Compound & Symmetry & Case & Theory & Remark & Result & experiment \\
\hline
HgZnS2 & Pna21 & - & HSE12s & - & calculated minimum direct band gap 1.835 eV & - \\
(100) Ga5PAs2Sb2 surface & #119 & t_film = 8.2 Å & HSEsol & - & calculated minimum direct band gap 1.164 eV & - \\
(010) Hg3S2Se surface & #36 & t_film = 7.3 Å & HSE & - & calculated minimum direct band gap 1.510 eV & - \\
thortveitite-type Ca2As2O7 & C2/m & (110) surface, 16.6 Å film & r²SCAN-L & doubtful: the cells may differ in a second way, such as a distortion that only some of them made, so their differences needn't come from the stated change & calculated minimum direct band gap 4.029 eV & - \\
ZrTiGe2O8 & #35 & - & HISS & - & calculated minimum direct band gap 4.471 eV & - \\
CsYHgSe3 & Cmcm & (110) surface, 8.1 Å film & GGA-PBEsol & - & calculated minimum direct band gap 2.265 eV & bulk CsYHgSe3 (Cmcm): band gap 2.54 eV (single crystal, (001) face, single-crystal optical absorption) \\
SiSTe & #14 & two-dimensional structure, 2-layer & TASK & - & calculated minimum direct band gap 3.118 eV & - \\
Cd2SnGeAs4 & I-4 & (100) surface, 15.1 Å film & EV93 & - & calculated minimum direct band gap 0.822 eV & - \\
(11-20) ScInSe2 surface & #160 & t_film = 9.6 Å & r²SCAN+SOC & - & calculated minimum direct band gap 1.097 eV & - \\
HfSnS3Se & #44 & - & HSE & - & calculated minimum direct band gap 0.923 eV; direction-averaged hole mass m_h (harmonic mean) 0.409 m_0 & - \\
CsBr3 & Pnma & (010) surface, 13.1 Å film & HSE & - & calculated minimum direct band gap 3.499 eV & - \\
Cd2Zn3SSe4 & C2 & (100) surface, 4.6 Å film & HSE & - & calculated minimum direct band gap 2.376 eV & - \\
(010) La2WN4 surface & #70 & t_film = 10.6 Å & r²SCAN & - & calculated minimum direct band gap 1.544 eV & - \\
(010) Ba2SiO4 surface & #11 & t_film = 5.7 Å & HSE & - & calculated minimum direct band gap 4.396 eV & - \\
ZrBrCl & R3m & - & N12-SX & - & calculated minimum direct band gap 2.027 eV & - \\
Sn3Pt2S10 & #12 & two-dimensional structure, 2-layer & HSE06+D3(BJ) & - & calculated minimum direct band gap 2.467 eV; direction-averaged hole mass m_h (harmonic mean) 1.314 m_0 & - \\
TiNiGe & - & (110) film, about 8 Å thick (on the ordered crystal's own axes) & HSE & - & calculated minimum direct band gap 0.526 eV & - \\
(11-20) Zr2N2S surface & #164 & t_film = 7.2 Å & HSE & - & calculated minimum direct band gap 1.808 eV & - \\
(11-20) RbK3Na2As2 surface & #156 & t_film = 10.6 Å & HISS & - & calculated minimum direct band gap 0.793 eV & - \\
TlCO2H & - & (001) film, about 9 Å thick, with S for the outermost O & GGA-PBEsol & - & calculated minimum direct band gap 2.286 eV & - \\
MgCd3STe3 & P3m1 & (11-20) surface, 8.9 Å film & N12-SX & - & calculated minimum direct band gap 2.605 eV & - \\
(100) Mg2Cd3Se2Te3 surface & #44 & t_film = 8.9 Å & HISS & doubtful: the cells may differ in a second way, such as a distortion that only some of them made, so their differences needn't come from the stated change & calculated minimum direct band gap 2.661 eV & - \\
SnS2 & #166 & two-dimensional structure, 3-layer & HSE12s & - & calculated minimum direct band gap 2.676 eV & bulk SnS2 (CdI2 type, P-3m1): smallest direct gap 2.88 eV (single crystal, forbidden direct transitions, optical absorption) \\
Mg3Sn5O8 & #35 & - & DFT-LDA & - & calculated minimum direct band gap 0.953 eV & - \\